First-principles data

Zn3SeTe2 in P3m1, (0001) in-plane biaxial strain of +2% by Stillinger-Weber (force field) → volume 27 Å³/atom
W2CoB2 in Immm, pressure: 4 GPa by PET-MAD-S 1.6 (machine-learned potential) → volume 10 Å³/atom; vs experiment: W2CoB2 (Immm) at ambient pressure: volume 10.26 Å³/atom (diffraction)
paraelectric lithium tantalate by PBE+rVV10L → energy of formation -2.8 eV/atom; vs experiment: LiTaO3 (rhombohedral, R3c): formation enthalpy -1416 kJ/mol (powder, 298 K, oxide melt solution calorimetry with thermochemical cycle)
Co2CuIn in P3m1 by PW91 → density of states within about 0.2 eV of the Fermi level 0.837 states/eV per atom, largest spin moment on one atom 1.838 μB
lanthanum lutetium oxide (LaLuO3) in P3m1 by PBEsol → static permittivity 21; vs experiment: LaLuO3 (perovskite, Pnma): static permittivity 22 (single crystal)
hcp tantalum metal in P6_3/mmc by PBEsol → volume 18 Å³/atom; vs experiment: Ta (P-421m): volume 18.34 Å³/atom (diffraction)
Y2PdInSn4 in P4/mmm, -3% uniaxial strain parallel to [110] by PBEsol → mean transverse strain 1.020 %
ordered PtS0.25Se0.75Te in P3m1 by PBE+D3(BJ) → density of states within about 0.4 eV of the Fermi level 0.348 states/eV per atom
BaAg2GeS4 in I-42m, (001) in-plane biaxial strain of +3% by PBEsol → lattice constant a 6.935 Å, lattice constant c 7.764 Å, density 4.926 g/cm³, mean distance to the nearest neighbour 2.459 Å, shortest distance from Ag to its first shell of neighbours 2.614 Å, longest distance from Ag to its first shell of neighbours 2.614 Å; vs experiment: unstrained BaAg2GeS4 (tetragonal, I-42m): density 4.93 g/cm³ (calculated from X-ray cell); unstrained BaAg2GeS4 (I-42m): a = 6.82, c = 8.021 Å (single crystal, single-crystal X-ray diffraction)
Lu2CuGa8 in P4/mmm by BLYP → density of states within about 0.4 eV of the Fermi level 0.403 states/eV per atom
aluminum nitride (AlN), (0001) in-plane biaxial strain of -1% by PBEsol → lowest optical phonon at the zone centre (negative if imaginary) 231.2 cm⁻¹, mean electronic relative permittivity 4.542; vs experiment: unstrained AlN (P63mc): electronic permittivity 4.6
Si2CGe in Cm by GFN1-xTB (tight binding) → density of states within about 0.2 eV of the Fermi level 0.050 states/eV per atom